1T-platinum diselenide, 2D form, 3 layers by rev-vdW-DF2 → vacuum work function 4.81 eV
KMn2As2 [I4/mmm, tetragonal], copper substituting for manganese (Cu_Mn), 1 in 10 by GGA-PBE → substitution energy 0.39 eV
SrAl2Si2 [P-3m1], (11-20) surface, 12.5 Å film by LDA (VWN) (remark: doubtful: it includes the strain energy of another functional's geometry) → E_surf 0.93 J/m2
Al5BN6 [P-62m, hexagonal] by rev-vdW-DF2 → density 2.688 g/cm3, mean nearest-neighbor separation 1.694 Å, length of lattice vector a 5.271 Å, unit-cell parameter c 5.899 Å, mean nearest-neighbour (NN) distance of boron for a coordination number of 3 1.521 Å, mean nearest-neighbour (NN) distance of aluminum for a coordination number of 3 1.809 Å
B4P3N [P-43m, cubic] by GFN1-xTB (tight binding) → m_h* (harmonic average over directions) 0.313 m₀, Hill-averaged shear modulus G_H 159.8 GPa, polycrystalline Young's modulus (Hill) 376.8 GPa, Γ-point frequency of the computational cell's topmost phonon branch 831.2 cm^-1, energy of mixing ΔE_mix (reference states: BN and BP, both in space group F-43m) 303.8 meV/atom, Hill-averaged Poisson ratio 0.179
titanium aluminide(11-20) surface [P-6m2, hexagonal], 4.3 Å film by GGA-PBEsol → mean nearest-neighbor separation 2.705 Å, extent of the slab's atomic coordinates along the surface normal 2.751 Å, shortest interatomic distance 2.614 Å
HfSSe [P2/m, monoclinic], 2D form, 3 layers by GLLB-SC → effective mass of electrons 0.40 m₀
Na4SiGeS6 [Cm, monoclinic] by PBEsol+D3(BJ) → effective mass of electrons 1.40 m₀
B2 ruthenium monosilicide(110) surface, 8.3 Å film by GGA-PBE → DOS near E_F (about ±0.2 eV) 0.438 states/eV per atom
TiNbO4 [Cmmm], (100) surface, 6.6 Å film by GGA-PBEsol → mean nearest-neighbor separation 1.897 Å, extent of the slab's atomic coordinates along the surface normal 6.231 Å, shortest interatomic distance 1.810 Å
tetragonal germanium dioxide(110) surface, 6.3 Å film by GGA-PBEsol → mean nearest-neighbor separation 1.834 Å, extent of the slab's atomic coordinates along the surface normal 5.900 Å, shortest interatomic distance 1.802 Å
epsilon-FeSi-type nickel monosilicide(001) surface, 6.8 Å film by PET-OMat-S (machine-learned potential) → E_surf 0.89 J/m2
LaAu [Cmcm], (010) surface, 11.4 Å film by GGA-PBEsol → DOS near E_F (about ±0.2 eV) 1.024 states/eV per atom
β-tin(110) surface [I41/amd, tetragonal], 10.3 Å film by GGA-PBEsol → vacuum work function 4.26 eV; vs measured: Sn (β (white), I41/amd): work function 4.42 eV (photoelectric)
CoAgCu2 [P-6m2, hexagonal] by GGA-PBEsol → elastic stiffness c12 148.2 GPa, elastic stiffness c13 98.66 GPa, elastic stiffness c33 260.8 GPa, elastic stiffness c44 45.96 GPa, maximum site-projected spin moment 1.702 μB, Hill-averaged Poisson ratio 0.349
zinc silicate [I-42d, tetragonal], gold substituting for zinc (Au_Zn), 1 in 8 by GGA-PBE → substitution energy 4.53 eV
NaAgClBr [R3m, rhombohedral], lead substituting for silver (Pb_Ag), 25% Pb by r²SCAN → calculated widest DOS gap near the Fermi level E_F 2.811 eV, calculated energy gap between occupied and unoccupied states 0.000 eV
CuAl4(001) surface [C2/m, monoclinic], 17.8 Å film by GGA-PBE → E_surf 0.95 J/m2
wurtzite SiGe [P63mc], (11-20) surface, 5.9 Å film, hydrogen-capped by HSE06@PBE → ionization potential 5.45 eV
fluorite-type CoSi2 [Fm-3m], (111) surface, 18.6 Å film by GGA-PBE → vacuum work function 5.10 eV; vs measured: CoSi2 (Fm-3m): work function 4.55 eV (polycrystal)
W3Mo2 [C2/m, monoclinic] by vdW-DF-cx → DOS near E_F (about ±0.2 eV) 0.524 states/eV per atom
kotulskite (palladium monotelluride) [P63/mmc, hexagonal], (11-20) slab, 8.4 Å film by GGA-PBE → mean nearest-neighbor separation 2.714 Å, extent of the slab's atomic coordinates along the surface normal 6.356 Å, shortest interatomic distance 2.691 Å
In5P2As3 [Cm, monoclinic], lead substituting for indium (Pb_In) (next to 3 As and 1 P), 1 in 15 by PET-MAD-S 1.6 (machine-learned potential) → substitution energy 1.17 eV
NiCu [P-6m2], (11-20) surface, 6.2 Å film by r²SCAN → DOS near E_F (about ±0.2 eV) 0.818 states/eV per atom, spin polarization near the Fermi level -59.64 %, maximum site-projected spin moment 0.803 μB
marcasite-type ruthenium diantimonide, neutral interstitial antimony (Sb_i), 24-atom cell, Sb-rich by PET-OMAD-S (machine-learned potential) → defect formation energy 4.59 eV
fluorite-type AuGa2 by GGA-PBE → average volume per atom 19.9 Å³ per atom; vs measured: volume 18.57 Å³/atom (diffraction)
InPN2O [Cm, monoclinic] by GGA-PBEsol → calculated E_gap 2.30 eV
TaNbP2(010) surface [Pc, monoclinic], 14.1 Å film by PET-MAD-S 1.6 (machine-learned potential) → E_surf 2.29 J/m2
AgCuCl2 [P3m1, trigonal] by GGA-PBE → lowest zone-centre optic mode frequency (negative when imaginary) 23.17 cm^-1
GeSb2Se4 [R3m], sheet, 1 layer by vdW-DF-cx → formation energy per atom -0.21 eV per atom
SnSi2O6 [C2], neutral O vacancy (site 2 of 3), 36-atom cell, from the pure elements by r²SCAN (remark: doubtful: it includes the strain energy of another functional's geometry) → defect formation energy 5.68 eV
2H-tungsten ditelluride, 2D form, 3 layers by B3LYP → ionization potential 5.06 eV